Computed values

crystal, symmetry, case, functional, remark, volume [Å³/atom], experiment
Cu2GeTe3, Imm2, -1.5% uniaxial strain along [001], HSE06 hybrid DFT, -, 27.0, -
rubidium silver lead fluoride RbAgPbF6, "P312, no. 149", -, optB88-vdW, doubtful: it relaxed to a cell whose proportions differ from the given one's by over 8%, 20.2, -
Ca3AsFBr2, P4/mmm, -, DFT (PBEsol), -, 26.6, -
barium zirconium nitride BaZrN2, "P4/nmm, no. 129", -, r2SCAN meta-GGA, -, 18.3, -
strontium manganese tin germanide Sr4Mn4Sn3Ge, "I4mm, no. 107", -, MACE-MPA-0 (machine-learned potential), not the ground state, 26.8, -
CaCu2SiTe4, "I-42m, no. 121", -, DFT-LDA, -, 28.4, -
intermetallic PtNi5, "P-6m2, no. 187", -, DFT (PBEsol), -, 11.5, -
titanium germanide TiGe2, "I4/mmm, no. 139", -, SevenNet-0 (machine-learned potential), -, 16.4, TiGe2 (Fddd): volume 15.97 Å³/atom (diffraction)
TeSe3O8, "Ama2, no. 40", uniaxially strained by -2% along [010], PET-OMat-S+D3(BJ) (machine-learned potential), -, 15.1, -
barium gold arsenide Ba2AuAs, "Fm-3m, no. 225", -, r2SCAN meta-GGA, -, 31.7, -
nickel telluride NiTe5, "P2/m, no. 10", -, SOGGA, -, 26.0, -
silver cadmium lead sulfide Ag2CdPbS4, "I-42m, no. 121", -, DFT-LDA, -, 23.9, -
Y3AsBi2, "P-3m1, no. 164", -, MACE-MPA-0 (machine-learned potential), -, 29.3, -
SrCaO4, C2, +1.5% biaxial strain in the (001) plane, r2SCAN meta-GGA, -, 14.2, -
In8As7Sb, "P-4m2, no. 115", -, GFN1-xTB (tight binding), -, 28.9, -
AuC4N3, Ima2, -, HSE06+D3, -, 15.9, -
Mg2Al2Te4Se, "P-3m1, no. 164", -, r2SCAN+rVV10, -, 28.4, -
InAl3N3As, "P3m1, no. 156", -, BEEF-vdW, -, 14.7, -
Cu5InTe, P4/mmm, -, r2SCAN meta-GGA, -, 15.9, -
iron nickel zinc nitride Fe2NiZnN, "P4/mmm, no. 123", -, r2SCAN meta-GGA, -, 10.8, -
silver fluoride AgF, "P6_3/mmc, no. 194", ε_biax = -2.4% in the (0001) plane, LAK, -, 14.8, unstrained AgF (Fm-3m): volume 14.89 Å³/atom (diffraction)
MgLa2TiO6, C2/m, -1.2% uniaxial strain along [001], CHGNet 0.3.0+D3(BJ) (machine-learned potential), -, 12.1, unstrained MgLa2TiO6 (P21/c): volume 12.10 Å³/atom (diffraction)
rocksalt InAs, "Fm-3m, no. 225", uniaxially strained by -4.5% along [110], r2SCAN+D3(BJ), -, 22.2, unstrained InAs (F-43m): volume 27.79 Å³/atom (diffraction)
intermetallic Cu7Co, "Fm-3m, no. 225", -, r2SCAN meta-GGA, not the ground state, 11.5, -
strontium telluride Sr4Te3, "R-3m, no. 166", -, HSE06 hybrid DFT, -, 41.2, -
SiSn, Fmmm, +0.8% biaxial strain in the (010) plane, SevenNet-l3i5 (machine-learned potential), -, 29.1, -
Tl2HSeBr, "P2_1/m, no. 11", -, DFT (PBEsol), -, 26.3, -
indium gallium aluminum phosphide InGa2AlP4, "P-42m, no. 111", -, MS2, -, 21.8, -
Al3NP2, P-4m2, -, DFT (PBEsol), -, 16.4, -
HgGa4Sb4Te, "R3m, no. 160", uniaxially strained by +1% along [11-20], HSE06 hybrid DFT, -, 30.2, -
ScNaTe2, P-421m, -, r2SCAN meta-GGA, -, 29.1, -
In3AlN2SbP, "Cm, no. 8", -, r2SCAN meta-GGA, -, 20.7, -